Simulation summary

AgRh$_{2}$ (P$\bar{3}$m1) was studied in BLYP, where its average volume per atom equals 16 Å³/atom. NbRu2Zn (P4/mmm) was studied in r²SCAN, where its average volume per atom equals 15 Å³/atom. AgAl (P$\bar{6}$m2) (3 + 3 superlattice) was studied in PET-MAD-S 1.6 (machine-learned potential), where its average volume per atom equals 17 Å³/atom. In the lab, AgAl (R-3m) shows a volume of 17.18 Å³/atom (diffraction). Sr2Pt4SnGeSi2 (P21/m) (2 + 2 superlattice) was studied in r²SCAN, where its average volume per atom equals 20 Å³/atom. Within PET-OMAD-S (machine-learned potential), InNb$_{2}$PdV$_{2}$ (Cmmm) (1 + 1 superlattice) is found to have an average volume per atom of 16 Å³/atom. Within LDA, Se$_{2}$Ta (R$\bar{3}$m) is found to have an average volume per atom of 21 Å³/atom. When Se2Ta (P63/mmc) is measured, the volume is 21.58 Å³/atom (diffraction). Within r²SCAN, ordered ZnSi$_{0.5}$Ge$_{0.5}$PSb (P1) (2 + 2 superlattice) is found to have an average volume per atom of 23 Å³/atom. Within r²SCAN, Ir$_{2}$Pt$_{2}$W (P4/m) (1 + 1 superlattice) is found to have an average volume per atom of 15 Å³/atom. BaPb$_{2}$Rh$_{3}$ (P6/mmm) was studied in HSE06, where its average volume per atom equals 22 Å³/atom. AgLiMgY (F$\bar{4}$3m) (1 + 1 superlattice) was studied in MS2, where its average volume per atom equals 22 Å³/atom. Within r²SCAN, ordered Ba$_{0.5}$Ca$_{0.5}$CuAs$_{0.5}$Sb$_{0.5}$ (Pmma) (1 + 1 superlattice) is found to have an average volume per atom of 25 Å³/atom. Zr2Pd4ZnGa (P-6m2) (2 + 2 superlattice) was studied in PET-OMAD-S (machine-learned potential), where its average volume per atom equals 17 Å³/atom. Within r²SCAN, SbTeSe (C2/m) is found to have an average volume per atom of 34 Å³/atom. SiTi$_{2}$ (P4/nmm) was studied in LDA, where its average volume per atom equals 15 Å³/atom. Within r2SCAN+D3(BJ), NbS$_{2}$Se$_{2}$W (P$\bar{6}$m2) (2 + 2 superlattice) is found to have an average volume per atom of 20 Å³/atom. Ti2W2C3 (C2/m) was studied in r²SCAN, where its average volume per atom equals 11 Å³/atom.